Computed values

formula	symmetry	experiment	theory	result
paraelectric SbSI	Pnma	-	r²SCAN+rVV10	C33 33.7 GPa; C44 22.3 GPa; C66 9.2 GPa
sperrylite (PtAs₂)	-	bulk modulus = 224 GPa (cubic pyrite, powder, synchrotron X-ray diffraction in diamond anvil cell)	DFT (r2SCAN)	B_0 153 GPa